DFT results

Calculations on Zr2CBi [P63/mmc] with PBEsol yield a resistivity ρ at 300 K of 16.8 uOhm cm.
With DD-r2SCANH, we obtain for KDyTe2 [R-3m] (remark: 4f levels left out) a theoretical band gap Eg of 2.45 eV.
With r2SCAN, we obtain for Sc2SeS [R3m] a shear elastic modulus of 62 GPa and a modulus of elasticity of 154 GPa.
With r2SCANh, we obtain for α-rubidium azide (remark: without LO-TO splitting) a highest Γ-point phonon frequency of 2127 cm^-1. Experiment gives RbN3 (I4/mcm) a highest zone-centre phonon of 2008 cm⁻¹ (infrared).
Calculations on ordered Mg0.5Cd0.5Ag [Fm-3m] with isotropic Eliashberg theory in r2SCAN yield a Tc from the isotropic Eliashberg equations using r2SCAN with any SOC correction applied of 0.0 K.
Calculations on U2PtC2 [I4/mmm] with PBEsol yield a mean spin polarisation of the phonon-limited current of -70 %, a maximum spin polarization of the phonon-limited current over all directions of 75 %, a magnitude of the mean phonon-limited current spin polarization of 70 % and an e-ph-limited resistivity at 300 K, minimised over current direction of 29.21 uOhm cm.
Calculations on Hf4N3 [R-3m] with r2SCAN yield an electrical resistivity of a square nanowire 8 nm wide at 300 K (r2SCAN) of 43.6 uOhm cm.
Calculations on Ca3RuO6 [R-3] with r2SCAN yield a volume per atom of 13.7 Å³ per atom.
With r2SCAN, we obtain for the (110) surface of Cu2AlS3 [Cc] a surface energy γ of 0.57 J/m².
Calculations on a Ca2AlPN4(201) slab [P21/m] with r2SCAN yield a surface energy γ of 1.28 J/m².
Calculations on Ca2ScO3 [Immm] with r2SCAN yield a phonon-limited resistivity at 300 K along the most conductive direction (r2SCAN, with any spin-orbit correction) of 21.90 uOhm cm.
Calculations on SrPtIn [Pnma] with G0W0@r2SCAN yield an inelastic lifetime τ of 2 eV electrons in the G0W0 approximation of 5.6 fs, an electron λ_inel (2 eV, G₀W₀) of 2.2 nm, an electron λ_inel (5 eV, G₀W₀) of 0.7 nm, a quasihole lifetime at 2 eV from one-shot GW of 6.7 fs and a hot-hole inelastic mean free path λh at 2 eV from one-shot GW of 1.7 nm.
With r2SCAN+U, we obtain for Cd2Pd3O8 [C2/m] a shear elastic modulus of 44 GPa and a modulus of elasticity of 120 GPa.
With r2SCAN's bands with HSE06's correction to the gap (with spin-orbit coupling), we obtain for strontium polonide [Fm-3m] (temperature: 300, carriers: holes, doping: 19) a bandgap calculated with spin–orbit coupling (SOC) of 1.54 eV.
With r2SCAN, we obtain for CaGd4O7 [P-1] a volume per atom of 14.9 Å³ per atom.
Calculations on Hf4C3O [Cmmm] with r2SCAN yield a shear elastic modulus of 179 GPa and a modulus of elasticity of 430 GPa.
Calculations on Na3BiO(OH)4·2H2O [P-1] with HSE06 yield a theoretical minimum vertical gap between the valence and conduction bands of 5.48 eV and a bandgap calculated with spin–orbit coupling (SOC) of 5.06 eV.
With PBEsol, we obtain for inverse trirutile Cr2WO6 [P42/mnm] (temperature: 300) a four-phonon scattering fraction for heat-carrying phonons at 300 K (BTE, PBEsol) of 2.9 % and a mean free path at which the normalised cumulative κph reaches 0.5 at 300 K in PBEsol BTE calculations of 133.8 nm.
With phonons alone in PBEsol, with the spins held in order, at 300 K, we obtain for Nb2Fe3Ga [P63/mmc] an electron mean free path due to electron-phonon scattering at 300 K of 1.6 nm and a phonon-limited electrical resistivity at 300 K of 167.78 uOhm cm.
With r2SCAN, we obtain for a Zr2NiSi(012) slab [P21/m] (treated as non-magnetic) a surface energy γ of 1.68 J/m².
Calculations on the (110) surface of Ba5GeBr5 [C2/m] with r2SCAN yield an E_vac − EF of 2.23 eV.
Calculations on Sr3Al2As4 [Pnma] with r2SCAN, on the structure from HSEsol yield an ion-clamped dielectric constant from the r2SCAN meta-GGA of 8.17.
With r2SCAN+D4, we obtain for Sb8Te9 [R-3m] (remark: without scattering by electrons) a κL (avg., isotopically pure, 300 K, r2SCAN-BTE) of 1.37 W/m-K and a lattice thermal conductivity along the most conductive direction at 300 K (dispersion-corrected r2SCAN) of 1.8 W/m-K.
Calculations on Ti2ZnGe3 [Amm2] with linear response in r2SCAN yield a λ of 0.41.
With evGW0, we obtain for MgGa2SnN4 [I-42m] a theoretical band gap Eg of 2.75 eV.
Calculations on Zn3BeTe4 [P-43m] with AMSET without the carriers' screening of phonons (r2SCAN's bands fitted to HSE06's, with spin-orbit coupling) yield a fraction of hole scattering due to polar phonons in the pure crystal at 900 K of 91 %, an AMSET p-type PF_best/PF_worst at 900 K and the optimal doping for the best axis of 1.0, a doping-optimised p-type AMSET power factor along the most favourable axis at 900 K of 19.6 μW/(cm K²), an AMSET electrical conductivity at 900 K for a hole concentration of 10¹⁹ cm⁻³ of 36 S/cm and a hole drift mobility μ computed using AMSET at a carrier density of 10¹⁹ cm⁻³ and 900 K of 22 cm²/Vs.
With a calculation of effective masses (r2SCAN on HSE06's structure, without spin-orbit coupling), we obtain for cubic rubidium hexafluorogermanate [Fm-3m] a splitting between the top two valence bands at the VBM of 0.00 eV.
With HSE06, we obtain for Cd2MoO4(SeO3) [P21] a magnetization M of 0.00 μ_B/atom.
Calculations on BaCaZr2O6 [Imm2] with r2SCAN yield a volume per atom of 14.0 Å³ per atom.
With r2SCAN0, we obtain for LuMoO4 [P-1] a theoretical minimum vertical gap between the valence and conduction bands of 3.04 eV, a crystal density of 7.47 g cm⁻³ and an energy above the convex hull of competing phases of 107 meV/atom.
With HSE06, we obtain for zinc-blende beryllium telluride a formation energy of -0.50 eV per atom.
Calculations on BaRhP [P213] with r2SCAN yield a magnetization M of 0.00 μ_B/atom.